1. calcite CaCO3 (space group R-3c): DFT-PBEsol calculated widest band gap in the vicinity of the Fermi level 4.999 eV, calculated highest occupied to lowest unoccupied eigenvalue gap 4.999 eV
2. 4H-SiC, biaxially strained by +1% in the (0001) plane: PBEsol0 calculated widest band gap in the vicinity of the Fermi level 3.858 eV, calculated highest occupied to lowest unoccupied eigenvalue gap 3.858 eV [measured: unstrained SiC (4H, P63mc): band gap = 3.26 eV (below 5 K)]
3. LiSrTiH6 (space group F-43m): DFT-PBE calculated widest band gap in the vicinity of the Fermi level 1.597 eV, calculated highest occupied to lowest unoccupied eigenvalue gap 0.000 eV
4. Ge3N4 (space group I-43d, #220), neutral Ge vacancy, 28-atom simulation cell: DFT-PBEsol calculated widest band gap in the vicinity of the Fermi level 1.000 eV, calculated highest occupied to lowest unoccupied eigenvalue gap 0.000 eV
5. W2Mo2S7Se (space group Cm, #8): HSE06@PBE calculated widest band gap in the vicinity of the Fermi level 1.318 eV, calculated highest occupied to lowest unoccupied eigenvalue gap 1.318 eV
6. indium phosphide InP (space group I-4m2, #119), biaxially strained by -1.5% in the (001) plane: DFT-PBE calculated widest band gap in the vicinity of the Fermi level 0.472 eV, calculated highest occupied to lowest unoccupied eigenvalue gap 0.472 eV [measured: unstrained InP (zinc blende, F-43m): band gap = 1.34 eV (300 K)]
7. scheelite-type HfGeO4, substitutional Nb impurity at the Hf site, 1/4 substitution: DFT (LDA) calculated widest band gap in the vicinity of the Fermi level 2.928 eV, calculated highest occupied to lowest unoccupied eigenvalue gap 0.382 eV
8. PdSeS (space group P21/c, #14): DFT-PBE (remark: doubtful: it relaxed to a cell whose proportions differ from the given one's by over 8%) calculated widest band gap in the vicinity of the Fermi level 0.478 eV, calculated highest occupied to lowest unoccupied eigenvalue gap 0.478 eV [measured: PdSeS (alloy, Pbca): band gap = 0.65 eV]
9. GaAl3B2N6 (space group Cm, #8): PW91 calculated widest band gap in the vicinity of the Fermi level 3.131 eV, calculated highest occupied to lowest unoccupied eigenvalue gap 3.131 eV
10. In3AlP3Sb (space group Amm2): DFT-HSE06 calculated widest band gap in the vicinity of the Fermi level 0.896 eV, calculated highest occupied to lowest unoccupied eigenvalue gap 0.896 eV
11. ZrCl4 (space group P2/c), neutral Cl vacancy (2-fold site), 30-atom cell: PBE+D3(BJ) calculated widest band gap in the vicinity of the Fermi level 2.841 eV, calculated highest occupied to lowest unoccupied eigenvalue gap 0.358 eV
12. HfZrTi2S8 (space group P3m1), neutral Ti vacancy (site 2 of 2), 36-atom cell: PBE+D3(BJ) calculated widest band gap in the vicinity of the Fermi level 0.333 eV, calculated highest occupied to lowest unoccupied eigenvalue gap 0.333 eV
13. CdCl2-type CdBr2 (space group R-3m, #166), neutral Cd vacancy, 36-atom simulation cell: PBE+D3(BJ) calculated widest band gap in the vicinity of the Fermi level 2.738 eV, calculated highest occupied to lowest unoccupied eigenvalue gap 0.000 eV [measured: undoped CdBr2 (R-3m): optical gap = 4.96 eV (lowest exciton absorption band)]
14. gallium aluminum arsenide Ga3Al2As5 (space group Cm, #8), substitutional Bi impurity at the As site (site 4 of 5), 1/15 substitution: PBE+D3(BJ) calculated widest band gap in the vicinity of the Fermi level 0.249 eV, calculated highest occupied to lowest unoccupied eigenvalue gap 0.249 eV [measured: Al0.40Ga0.60As (alloy, F-43m): band gap = 1.92 eV (film, 296 K, band-edge photoluminescence peak energy, composition by AES)]
15. In6As5N (space group P31m), Al substituting for In (site 2 of 3), 1 in 18: DFT-HSE06 calculated widest band gap in the vicinity of the Fermi level 0.246 eV, calculated highest occupied to lowest unoccupied eigenvalue gap 0.246 eV
16. HfO2 (space group P42/nmc), under +3% of biaxial strain in the (001) plane: DFT-PBEsol calculated widest band gap in the vicinity of the Fermi level 3.983 eV, calculated highest occupied to lowest unoccupied eigenvalue gap 3.983 eV [measured: unstrained HfO2 (phase not stated): band gap = 5.65 eV (indirect)]
17. MgZnO2 (space group I41/amd), neutral Mg vacancy, 32-atom cell: DFT-r2SCAN (remark: doubtful: the moment doesn't fit the electron count, so bands are partly filled on this k-mesh) calculated widest band gap in the vicinity of the Fermi level 2.731 eV, calculated highest occupied to lowest unoccupied eigenvalue gap 0.000 eV [measured: Mg0.5Zn0.5O (alloy): band gap = 4.5 eV (film, metastable solid solution)]
18. Sr2CrO4Cl (space group Pbcm, #57): HSEsol (remark: doubtful) calculated widest band gap in the vicinity of the Fermi level 2.192 eV
19. magnesium mercury selenide MgHgSe2 (space group P3m1, #156), neutral Se antisite on the Hg site, 36-atom simulation cell: DFT-PBEsol (remark: doubtful) calculated widest band gap in the vicinity of the Fermi level 0.542 eV
20. GeSe2, substitutional Al impurity at the Ge site in a sheet, 25% Al substitution: DFT-PBE calculated widest band gap in the vicinity of the Fermi level 0.634 eV, calculated highest occupied to lowest unoccupied eigenvalue gap 0.000 eV
21. BN, substitutional Ge impurity at the B site in a sheet, 1/16 substitution: HSE06@PBE calculated widest band gap in the vicinity of the Fermi level 2.717 eV, calculated highest occupied to lowest unoccupied eigenvalue gap 2.026 eV, M_tot per cell 1 μB, largest on-site spin moment 0.180 μB
22. YScAl2O6 (space group R3), Hg substituting for Sc, 1 in 4: DFT-r2SCAN calculated widest band gap in the vicinity of the Fermi level 4.012 eV, calculated highest occupied to lowest unoccupied eigenvalue gap 0.000 eV
23. Sn3Si3N8 (space group Pm, #6), neutral Xe interstitial, 28-atom simulation cell: DFT-PBEsol calculated widest band gap in the vicinity of the Fermi level 1.333 eV, calculated highest occupied to lowest unoccupied eigenvalue gap 1.333 eV
24. Al2SeS, neutral Se vacancy in a sheet, 36-atom simulation cell: DFT-r2SCAN calculated widest band gap in the vicinity of the Fermi level 1.657 eV, calculated highest occupied to lowest unoccupied eigenvalue gap 1.657 eV